DFT results

## Al5PAs2Sb2 [#160]
r²SCAN0 results
theoretical maximum gap around the Fermi energy: 2.260 eV
theoretical highest occupied to lowest unoccupied eigenvalue gap: 2.260 eV

## In3GaAl2Sb6 [#3], neutral antimony vacancy defect (Vac_Sb) (next to 1 Al, 1 Ga and 2 In), 24-atom cell
HSE results
theoretical maximum gap around the Fermi energy: 0.446 eV
theoretical highest occupied to lowest unoccupied eigenvalue gap: 0.000 eV

## Sr3V2O8 [#166]
HSE results
theoretical maximum gap around the Fermi energy: 5.404 eV
theoretical highest occupied to lowest unoccupied eigenvalue gap: 5.404 eV
expt.: band gap 3.75 eV (powder, UV-vis diffuse reflectance)

## Sc2VAlO6 [R3], Zr substituting for V, 1 in 4
r²SCAN results
theoretical maximum gap around the Fermi energy: 2.640 eV
theoretical highest occupied to lowest unoccupied eigenvalue gap: 0.000 eV